Calculated properties

We ran hybrid DFT (HSE06) on D022-MgAl3 (space group I4/mmm) and found that its atomic volume is 17.7 Å^3/atom.

When WZ AsGa is calculated with r2SCAN+rVV10, the calculated energy band gap is 1.04 eV. In the lab, AsGa (phase not stated) shows a band gap of 1.43 eV (E0 gap).

We ran SG4 on orthorhombic N3Sr3Ta (space group Cmcm) and found that its CBM effective mass is 0.74 m₀.

We ran vdW-DF3-opt2 on orthorhombic Ge2N2O (space group Cmc21) and found that its atomic volume is 13.8 Å^3/atom. In the lab, it shows a volume of 13.68 Å³/atom (diffraction).

When ScY3Ga2N6 (space group P3m1) is calculated with DFT (r2SCAN), the atomic volume is 15.3 Å^3/atom.

We ran DFT-PBEsol on orthorhombic C4Si3Ti (space group Amm2) (under biaxial strain of +1% in the (001) plane) and found that its lowest ω_opt(Γ) (< 0 if imaginary) is 189.8 cm-1, its κl,avg (300 K) is 119.3 W/m-K and its lattice thermal conductivity (κxx + κyy + κzz)/3 at room temperature with one isotope per element is 131.8 W/m-K.

When rhombohedral Ge2PtSr (space group R-3m) is calculated with DFT (r2SCAN), the ΔHf is -0.75 eV atom⁻¹.

When Al5P2AsSb2 (space group R3m) is calculated with hybrid DFT (HSE06), the atomic volume is 24.3 Å^3/atom.